DFT results

| crystal | symmetry | functional | longitudinal sound speed in the polycrystalline material [km s⁻¹] | polycrystalline shear wave velocity [km s⁻¹] | Debye temperature ΘD from the average sound velocity [K] | experiment |
|---|---|---|---|---|---|---|
| monoclinic ordered Hg0.25Zn0.5Cd0.25Te | No. 6 | DFT-PBEsol | 3.301 | 1.692 | 179.8 | - |
| cubic MoTiNb2 | No. 225 | SevenNet-0 (machine-learned potential) | 4.860 | 0.969 | 127.8 | MoTiNb2 (alloy, Im-3m): Debye temperature 322 K (calorimetric, T^3 term of low-temperature heat capacity) |
| W2NbMo | P-1 | DFT-PBEsol | 5.539 | 2.942 | 388.8 | - |
| Y3In2Ag | P-3m1 | DFT-PBEsol | 3.863 | 1.892 | 216.6 | - |
| MgZnCuInS4 | I-4 | DFT (LDA) | 5.275 | 2.561 | 315.0 | - |
| YAgSSe | R-3m | DFT-PBEsol | 4.103 | 1.832 | 218.4 | - |
| tetragonal ordered Ga2Si0.5Ge0.5Se | No. 82 | DFT-PBEsol | 4.658 | 2.635 | 305.6 | - |
| Y4N2Br3Cl3 | Cm | DFT-PBEsol | 3.107 | 1.868 | 212.6 | - |
| cubic SnRh6Sb | No. 225 | PET-OMat-S (machine-learned potential) | 5.186 | 2.767 | 369.1 | - |
| tetragonal ZnFe2Au | No. 123 | DFT-PBEsol | 4.755 | 2.420 | 341.6 | - |
| monoclinic ordered BaGaAlSe3.5S0.5 | No. 8 | DFT-PBEsol | 3.432 | 1.931 | 211.6 | - |
| monoclinic AlAg3La | No. 8 | DFT-PBEsol | 3.473 | 1.360 | 167.2 | - |
| Ca6TiO8 | Fm-3m | PET-OMat-S (machine-learned potential) | 7.729 | 4.538 | 617.2 | - |
| cubic Mg2GeSe4 | No. 227 | DFT-PBEsol | 4.421 | 2.209 | 260.1 | - |
| TaV3Nb2Ru2 | Fmmm | DFT-PBEsol | 5.950 | 3.079 | 419.1 | - |
| triclinic Zn6Se2TeS3 | No. 1 | DFT-PBEsol | 4.670 | 2.476 | 296.0 | - |
| CdAlGaSe3Te | P1 | DFT-PBEsol | 3.438 | 1.935 | 213.8 | - |
| Y2Ag2TeSe3 | Cm | DFT-PBEsol | 3.748 | 2.026 | 231.5 | - |
| cubic Ir4YMg | No. 216 | PET-MAD-S 1.6 (machine-learned potential) | 4.604 | 2.323 | 300.9 | - |
| monoclinic InCdTlI2Br4 | No. 5 | DFT-PBEsol | 2.187 | 1.039 | 105.7 | - |
| MoWRh6 | P-6m2 | DFT-PBEsol | 6.219 | 3.397 | 470.0 | - |
| orthorhombic ordered In0.5Ga0.5As0.5P0.25Sb0.25 | No. 35 | PET-OMat-S (machine-learned potential) | 4.216 | 2.396 | 263.0 | - |
| GaAl4As5 | I-4m2 | DFT-PBEsol | 5.592 | 3.165 | 369.1 | - |
| tetragonal AgCuAu6Sc4 | No. 107 | DFT-PBEsol | 4.018 | 2.004 | 257.8 | - |